First-principles data

- Hf4Nb4Mo [I4/mmm]: PBEsol mean atomic volume 18.8 Å3/atom
- MoW3Co8 [P-4m2]: r²SCAN formation enthalpy 0.08 eV per atom
- SiSbTe3 [Cm]: vdW-DF-cx electronic density of states near the Fermi level (within about 0.4 eV) 0.412 states/eV per atom
- FePd [R-3m]: MACE-MPA-0 (machine-learned potential) lowest optical phonon frequency at Γ (imaginary shown as negative) 102.0 1/cm
- Ta2Nb3Pt [Cmmm]: r²SCAN electronic density of states near the Fermi level (within about 0.2 eV) 0.804 states/eV per atom, Hill shear modulus 64.80 GPa, E_VRH 176.1 GPa, νH 0.359, isotropic aggregate VP 4.706 km/s, aggregate shear-wave velocity VS 2.210 km/s
- CuZr2Sb3 [P-4m2]: r²SCAN+SOC mean atomic volume 22.2 Å3/atom [observed: volume 22.51 Å³/atom (diffraction)]
- C18H18Br2N2O2 [P-1]: PET-MAD-S 1.6+D3(BJ) (machine-learned potential) mean atomic volume 10.1 Å3/atom [observed: volume 10.70 Å³/atom (296 K, diffraction)]
- Sc7Ni2Te2 [Imm2]: SevenNet-l3i5 (machine-learned potential) lowest optical phonon frequency at Γ (imaginary shown as negative) 53.20 1/cm
- SnGeO4 [Cmmm], under biaxial strain of -1.2% in the (100) plane: evGW0@PBEsol calculated minimum vertical band gap 3.414 eV
- α-HgS: HSE06+D3(BJ) mean atomic volume 23.0 Å3/atom [observed: volume 23.55 Å³/atom (diffraction)]
- Ta2WCo9 [R3m], under biaxial strain of +0.5% in the (10-10) plane: MACE-MPA-0 (machine-learned potential) energy relative to the unstrained structure 0.808 meV atom⁻¹, mean in-plane normal stress in the tension-positive convention 2.142 GPa
- rutile VO2 [P4_2/mnm], [001], [100] shear strain component = +3%: SevenNet-l3i5 (machine-learned potential) energy relative to the unstrained structure 2.361 meV atom⁻¹, shear stress 2.440 GPa
- Ni8AuAgSn2 [P3m1]: PBEsol density 10.83 g cm⁻³, average distance from each atom to its closest neighbor 2.513 Å, cell length a 4.164 Å, lattice parameter c 10.34 Å, Ag-site bond length averaged over the 8 nearest neighbours 2.623 Å
- NbC [P-6m2]: PET-MAD-S 1.6 (machine-learned potential) mean atomic volume 11.7 Å3/atom [observed: NbC (Fm-3m): volume 11.16 Å³/atom (diffraction)]
- B-Ta2O5, under biaxial strain of -1% in the (100) plane: PBEsol electron effective mass 2.28 m0
- Sc3SnC2 [P6_3/mmc]: LDA formation enthalpy -0.65 eV per atom
- AgCa2GaS4 [Pmn21]: r²SCAN mean atomic volume 25.9 Å3/atom
- InGaS3 [P6_1]: r²SCAN hole conductivity effective mass (directional harmonic mean) 1.991 m0
- C8H8Br4 [P21/c], at 1 GPa: r²SCAN+SOC calculated minimum vertical band gap 3.566 eV
- Ta2W3Mo2 [R-3m], -1% biaxial strain in the (0001) plane: PET-MAD-S 1.6 (machine-learned potential) energy relative to the unstrained structure 3.494 meV atom⁻¹, mean in-plane normal stress in the tension-positive convention -3.461 GPa
- Hf3Rh [Cmcm]: PBEsol formation enthalpy -0.35 eV per atom
- SrPdO3 [P6_3/mmc]: r²SCAN electron effective mass 0.99 m0
- FeMn2Si2 [Immm], on the lattice of FeTi2Si2: r²SCAN isotropic aggregate VP 4.260 km/s, aggregate shear-wave velocity VS 2.329 km/s, Debye temperature (elastic) 323.2 K
- CoIn2 [P6_222], under 7.5 GPa pressure: r²SCAN density 9.473 g cm⁻³, average distance from each atom to its closest neighbor 2.634 Å, minimum nearest-neighbour distance for Co 2.608 Å [observed: CoIn2 (CuMg2 type, Fddd) at ambient pressure: density 8.68 g/cm³]
- Nb2InO6 [C2/m]: SevenNet-0 (machine-learned potential) Hill shear modulus 29.59 GPa, E_VRH 74.82 GPa, νH 0.264, isotropic aggregate VP 4.266 km/s, aggregate shear-wave velocity VS 2.415 km/s, Debye temperature (elastic) 328.5 K
- CsCdCO3F [P-6m2]: PBEsol+D3(BJ) electron effective mass 0.38 m0
- NaAg2AlF6 [Fm-3m]: PBEsol mean atomic volume 12.5 Å3/atom
- Ba2AuN [Cmcm]: MACE-MPA-0 (machine-learned potential) Hill shear modulus 11.36 GPa, E_VRH 30.87 GPa, ΔE relative to R-3m -13.29 meV atom⁻¹, νH 0.359, isotropic aggregate VP 2.708 km/s, aggregate shear-wave velocity VS 1.270 km/s
- SrCu6F8 [R-3], under biaxial strain of +2.25% in the (0001) plane: r²SCAN (remark: doubtful) hole conductivity effective mass (directional harmonic mean) 5.254 m0
- Ba2Pb4HfO8 [I4/mmm], at 3 GPa: LDA calculated bandgap 0.93 eV
- Ti2Ag3 [I4/mmm], under 10 GPa pressure: r²SCAN volume change -6.905 %
- Y6WO12 [R-3], under 12 GPa pressure: DD-RSH-CAM absorption edge at α = 10 μm⁻¹ 6.029 eV, R(589 nm) 10.75 %, refractive index at 589 nm 1.976, Im(ñ) at 589 nm 0.000, refractive index at 193 nm 2.656, Im(ñ) at 193 nm 0.589